Computed values

DFT-r2SCAN predicts that Y3InS6 (Pnnm) has a slope of Eg versus pressure of -27.7 meV/GPa, a theoretical ∂Eg/∂(ln V) of 2.35 eV, a theoretical change in the smallest direct energy gap per unit volumetric strain of 2.35 eV and a B of 84.9 GPa.
r2SCAN+rVV10 gives BaSrMgAs2 (Cmc21, no. 36) a slope of Eg versus pressure of -57.3 meV/GPa, a theoretical ∂Eg/∂(ln V) of 2.30 eV, a theoretical change in the smallest direct energy gap per unit volumetric strain of 1.87 eV and a B of 40.2 GPa.
DFT-r2SCAN gives Tb3Si2S8I (C2/c) (remark: 4f levels left out) a slope of Eg versus pressure of -8.9 meV/GPa, a theoretical ∂Eg/∂(ln V) of 0.52 eV, a theoretical change in the smallest direct energy gap per unit volumetric strain of 0.52 eV and a B of 58.6 GPa.
DFT-r2SCAN predicts that Zr3Ni4Bi2Sb2 (I-42m, no. 121) has a slope of Eg versus pressure of 10.0 meV/GPa, a theoretical ∂Eg/∂(ln V) of -1.10 eV, a theoretical change in the smallest direct energy gap per unit volumetric strain of -0.95 eV and a B of 110 GPa.
DFT-r2SCAN predicts that YTaCo2Sb2 (Pmn21, no. 31) has a slope of Eg versus pressure of 6.5 meV/GPa, a theoretical ∂Eg/∂(ln V) of -0.82 eV and a B of 126 GPa.
r2SCAN+rVV10 predicts that C16H22N2 (P-1, no. 2) has a slope of Eg versus pressure of -71.8 meV/GPa, a theoretical ∂Eg/∂(ln V) of 0.89 eV, a theoretical change in the smallest direct energy gap per unit volumetric strain of 0.47 eV and a B of 12.4 GPa.
DFT-r2SCAN predicts that SrMgZn2O4 (I-42m, no. 121) has a slope of Eg versus pressure of 6.2 meV/GPa, a theoretical ∂Eg/∂(ln V) of -0.49 eV, a theoretical change in the smallest direct energy gap per unit volumetric strain of -2.50 eV and a B of 79.6 GPa.
DFT-r2SCAN gives inverse spinel copper(II) gallate (Imma, no. 74) a slope of Eg versus pressure of -8.0 meV/GPa, a theoretical ∂Eg/∂(ln V) of 1.59 eV, a theoretical change in the smallest direct energy gap per unit volumetric strain of 1.41 eV, a volume dependence of the magnetic moment, ∂ln m/∂ln V of 0.07 and a B of 197 GPa.
r2SCAN+rVV10 gives Mg3Si2O5(OH)4 (P63cm, no. 185) a slope of Eg versus pressure of 20.1 meV/GPa, a theoretical ∂Eg/∂(ln V) of -1.35 eV, a theoretical change in the smallest direct energy gap per unit volumetric strain of -1.35 eV and a B of 67.2 GPa.
DFT-r2SCAN gives Rb5InPb8 (R-3m) a slope of Eg versus pressure of -214 meV/GPa, a theoretical ∂Eg/∂(ln V) of 2.88 eV, a theoretical change in the smallest direct energy gap per unit volumetric strain of 3.09 eV and a B of 13.5 GPa.
r2SCAN+U gives Mn2FeReO6 (P21/c, no. 14) a slope of Eg versus pressure of -6.4 meV/GPa, a theoretical ∂Eg/∂(ln V) of 0.95 eV, a theoretical change in the smallest direct energy gap per unit volumetric strain of 0.51 eV, a volume dependence of the magnetic moment, ∂ln m/∂ln V of 0.03 and a B of 148 GPa.
DFT-r2SCAN gives Hf2FeNiBi2 (I-42d, no. 122) a slope of Eg versus pressure of 2.9 meV/GPa, a theoretical ∂Eg/∂(ln V) of -0.38 eV, a theoretical change in the smallest direct energy gap per unit volumetric strain of -0.82 eV and a B of 131 GPa.
r2SCAN+U predicts that Sm3Fe5O12 (Ia-3d) (remark: 4f levels left out; 4f moments left out) has a slope of Eg versus pressure of -8.5 meV/GPa, a theoretical ∂Eg/∂(ln V) of 1.39 eV, a theoretical change in the smallest direct energy gap per unit volumetric strain of 1.99 eV, a volume dependence of the magnetic moment, ∂ln m/∂ln V of 0.10 and a B of 164 GPa.
DFT-r2SCAN gives Ba5Ta4O15 (P-3m1, no. 164) a slope of Eg versus pressure of -9.2 meV/GPa, a theoretical ∂Eg/∂(ln V) of 1.16 eV, a theoretical change in the smallest direct energy gap per unit volumetric strain of 1.34 eV and a B of 126 GPa.
r2SCAN+rVV10 gives Ca(HSeO4)2·H2O (P21/c, no. 14) a slope of Eg versus pressure of 9.1 meV/GPa, a theoretical ∂Eg/∂(ln V) of -0.34 eV, a theoretical change in the smallest direct energy gap per unit volumetric strain of -0.34 eV and a B of 37.2 GPa.
DFT-r2SCAN gives Ba8Ni6N7 (C2/c, no. 15) a slope of Eg versus pressure of 0.2 meV/GPa, a theoretical ∂Eg/∂(ln V) of -0.01 eV, a theoretical change in the smallest direct energy gap per unit volumetric strain of -0.35 eV, a volume dependence of the magnetic moment, ∂ln m/∂ln V of 1.11 and a B of 59.5 GPa.
r2SCAN+rVV10 predicts that C6H4BrNO2Pb (C2/c, no. 15) has a slope of Eg versus pressure of -76.2 meV/GPa, a theoretical ∂Eg/∂(ln V) of 1.11 eV, a theoretical change in the smallest direct energy gap per unit volumetric strain of 0.92 eV and a B of 14.6 GPa.
DFT-r2SCAN predicts that Cu2GaBSe4 (I-4) has a slope of Eg versus pressure of 72.8 meV/GPa, a theoretical ∂Eg/∂(ln V) of -5.93 eV, a theoretical change in the smallest direct energy gap per unit volumetric strain of -5.93 eV and a B of 81.5 GPa.
DFT-r2SCAN predicts that Li2TeS3 (P21/c) has a slope of Eg versus pressure of -202 meV/GPa, a theoretical ∂Eg/∂(ln V) of 5.15 eV, a theoretical change in the smallest direct energy gap per unit volumetric strain of 5.10 eV and a B of 25.6 GPa.
Experimentally, MgMn2O4 (tetragonal spinel, I41/amd) has a bulk modulus of 156 GPa (high-pressure synchrotron powder XRD). r2SCAN+U gives magnesium manganese(III) oxide (Cc, no. 9) a slope of Eg versus pressure of 4.6 meV/GPa, a theoretical ∂Eg/∂(ln V) of -0.75 eV, a theoretical change in the smallest direct energy gap per unit volumetric strain of -0.76 eV, a volume dependence of the magnetic moment, ∂ln m/∂ln V of 0.23 and a B of 164 GPa.
r2SCAN+rVV10 gives C6H6CrN4S2 (P212121, no. 19) a slope of Eg versus pressure of -140 meV/GPa, a theoretical ∂Eg/∂(ln V) of 1.86 eV, a theoretical change in the smallest direct energy gap per unit volumetric strain of 1.83 eV, a volume dependence of the magnetic moment, ∂ln m/∂ln V of 0.06 and a B of 13.3 GPa.
DFT-r2SCAN predicts that CaSnWO6 (P-31c, no. 163) has a slope of Eg versus pressure of 7.5 meV/GPa, a theoretical ∂Eg/∂(ln V) of -0.70 eV, a theoretical change in the smallest direct energy gap per unit volumetric strain of -1.01 eV and a B of 92.8 GPa.
r2SCAN+rVV10 predicts that NaTPB (I-42m, no. 121) has a slope of Eg versus pressure of -131 meV/GPa, a theoretical ∂Eg/∂(ln V) of 1.48 eV, a theoretical change in the smallest direct energy gap per unit volumetric strain of 1.25 eV and a B of 11.3 GPa.
r2SCAN+U gives ZnAlMoO4 (Cmcm, no. 63) a slope of Eg versus pressure of 8.2 meV/GPa, a theoretical ∂Eg/∂(ln V) of -1.52 eV, a theoretical change in the smallest direct energy gap per unit volumetric strain of -1.26 eV, a volume dependence of the magnetic moment, ∂ln m/∂ln V of 0.22 and a B of 185 GPa.
DFT-r2SCAN gives LaB2O4Cl (P-1) a slope of Eg versus pressure of 88.9 meV/GPa, a theoretical ∂Eg/∂(ln V) of -6.43 eV, a theoretical change in the smallest direct energy gap per unit volumetric strain of -6.32 eV and a B of 72.4 GPa.
DFT-r2SCAN predicts that BaCu2SiS4 (I222, no. 23) has a slope of Eg versus pressure of -94.2 meV/GPa, a theoretical ∂Eg/∂(ln V) of 3.13 eV, a theoretical change in the smallest direct energy gap per unit volumetric strain of 3.13 eV and a B of 33.2 GPa.
r2SCAN+rVV10 gives Ba2MgAl2As4 (C2/m, no. 12) a slope of Eg versus pressure of -32.7 meV/GPa, a theoretical ∂Eg/∂(ln V) of 1.62 eV, a theoretical change in the smallest direct energy gap per unit volumetric strain of 1.57 eV and a B of 49.5 GPa.
DFT-r2SCAN gives SrIr2O6 (P-31m, no. 162) a slope of Eg versus pressure of -11.3 meV/GPa, a theoretical ∂Eg/∂(ln V) of 1.06 eV, a theoretical change in the smallest direct energy gap per unit volumetric strain of 0.87 eV, a volume dependence of the magnetic moment, ∂ln m/∂ln V of 0.27 and a B of 94.0 GPa.
r2SCAN+U predicts that NiPd(BO3)2 (R-3, no. 148) has a slope of Eg versus pressure of 10.4 meV/GPa, a theoretical ∂Eg/∂(ln V) of -1.82 eV, a theoretical change in the smallest direct energy gap per unit volumetric strain of -1.79 eV, a volume dependence of the magnetic moment, ∂ln m/∂ln V of 0.03 and a B of 174 GPa.
r2SCAN+U gives V5O12 (P1, no. 1) a slope of Eg versus pressure of -30.5 meV/GPa, a theoretical ∂Eg/∂(ln V) of 2.62 eV, a theoretical change in the smallest direct energy gap per unit volumetric strain of 2.55 eV, a volume dependence of the magnetic moment, ∂ln m/∂ln V of -0.20 and a B of 85.8 GPa.
DFT-r2SCAN predicts that KSmP2S7 (P21/c, no. 14) (remark: 4f levels left out) has a slope of Eg versus pressure of -0.3 meV/GPa, a theoretical ∂Eg/∂(ln V) of 0.01 eV, a theoretical change in the smallest direct energy gap per unit volumetric strain of 0.23 eV and a B of 22.1 GPa.
r2SCAN+rVV10 predicts that AgP15 (P-1, no. 2) has a slope of Eg versus pressure of -184 meV/GPa, a theoretical ∂Eg/∂(ln V) of 4.11 eV, a theoretical change in the smallest direct energy gap per unit volumetric strain of 3.41 eV and a B of 22.3 GPa.